Simulation summary

In the lab, unstrained Mg2Si (Fm-3m) shows a volume of 21.22 Å³/atom (diffraction). When cubic dimagnesium silicide (uniaxial strain ∥ [001]: +3%) is calculated with LAK, the volume per atom is 21.4 A^3/atom. Experiment gives unstrained MgAl2C2 (P-3m1) a volume of 11.49 Å³/atom (298 K, diffraction). We ran GGA-PBEsol on T2-MgAl2C2 (P-3m1) (-2% uniaxial strain along [11-20]) and found that its volume per atom is 11.3 A^3/atom. Experiment gives ZrC (Fm-3m) a volume of 12.98 Å³/atom (298 K, diffraction). We ran r²SCAN on B1 zirconium(IV) carbide and found that its volume per atom is 13.1 A^3/atom. Measurements on PtAl2 (Fm-3m) find a volume of 17.20 Å³/atom (diffraction). We ran GGA-PBEsol on fluorite-type platinum dialuminide (Fm-3m) and found that its volume per atom is 17.1 A^3/atom. We ran GGA-PBE on Al3PAs2 (I-4m2) and found that its volume per atom is 22.6 A^3/atom. In experiments on Hf2Pd (I4/mmm), the volume is 19.48 Å³/atom (diffraction). When Hf2Pd (I4/mmm) is calculated with GGA-PBEsol, the volume per atom is 18.8 A^3/atom. Experiment gives ScN (Fm-3m) a volume of 11.46 Å³/atom (diffraction). We ran GGA-PBEsol on h-scandium(III) nitride (P6_3/mmc) and found that its volume per atom is 13.2 A^3/atom. We ran DFT-LDA on VFeSb (F-43m) and found that its volume per atom is 15.3 A^3/atom.